Task: estimate the r2SCAN result for zeta-divanadium pentoxide (remark: without LO-TO splitting).
Answer: highest-frequency Γ mode without LO–TO splitting 1128 cm-1
As measured, V2O5 (Pmmn) has a highest zone-centre phonon of 992 cm⁻¹ (Raman spectroscopy).

Task: estimate the r2SCAN+rVV10 result for CsSbSe₄ (C2/c).
Answer: formation energy per atom -0.49 eV/atom

Q: What does r2SCAN+rVV10 give for sodium lead phosphide (NaPbP) (P6₃mc)?
A: The frequency of the lowest-lying optical mode is 30 cm-1, the wavenumber of the highest vibrational mode at the Brillouin zone center with TO–LO splitting is 291 cm-1 and the frequency of Na vibrating in phase with its periodic images is 142 cm-1.

Task: estimate the r2SCAN result for SrGa2O4 (P21).
Answer: maximum eigenvalue of the hole effective-mass tensor 8.63 m0, energy separation between the highest and second-highest valence bands at the VBM k-point 0.05 eV, smallest vertical gap to the next band up among states near the conduction band edge 2.07 eV, minimum energy spacing between the highest and second-highest valence bands near the band edge 0.00 eV, splitting between the spin-up and spin-down conduction band minima 0.00 eV and abs(Ev↑ − Ev↓) 0.00 eV

Q: What does r2SCAN+rVV10 give for zirconium aluminum carbide (Zr₂Al₄C₅) (R3̄m)?
A: The atomic volume is 12.0 Å3/atom.
When Zr2Al4C5 (R3m) is measured, the volume is 11.86 Å³/atom (diffraction).

Q: What does r2SCAN+rVV10 give for AsCuP₂Si₂ (Cc)?
A: The theoretical density is 3.83 g/cc, the E_hull (compound itself excluded from the hull) is -3 meV/atom and the cohesive energy is 4.20 eV/atom.

Task: estimate the r2SCAN+rVV10 result for potassium beryllium fluoride (KBe₂F₅) (P321).
Answer: total magnetic moment per atom 0.00 μ_B/atom

Q: What does HSE06 give for pilsenite (Bi4Te3) (R-3m)?
A: The calculated energy gap is 0.00 eV.

Task: estimate the LDA result for aluminum orthoarsenate (AlAsO₄) (I4₁md) (compare: structure).
Answer: LDA equilibrium volume 8.80 Å3/atom and LDA-calculated formation enthalpy ΔHf at 0 K -2.343 eV/atom
Experimentally, AlAsO4 (P3121) has a volume of 13.68 Å³/atom (diffraction) and a formation enthalpy of -1431.1 kJ/mol (298.15 K).

Task: estimate the r2SCAN+D4 result for bismuth(III) chloride (BiCl₃) (R3̄c).
Answer: formation energy per atom -1.19 eV/atom
As measured, BiCl3 (phase not stated) has a formation enthalpy of -379.1 kJ/mol, or -0.9822 eV/atom (298 K).

Q: What does r2SCAN give for A15 Nb3Al (Pm-3n)?
A: The total magnetic moment per atom is 0.00 μ_B/atom.

Task: estimate the r2SCAN result for intermetallic BaInSn₄ (P6/mmm).
Answer: total magnetic moment per atom 0.00 μ_B/atom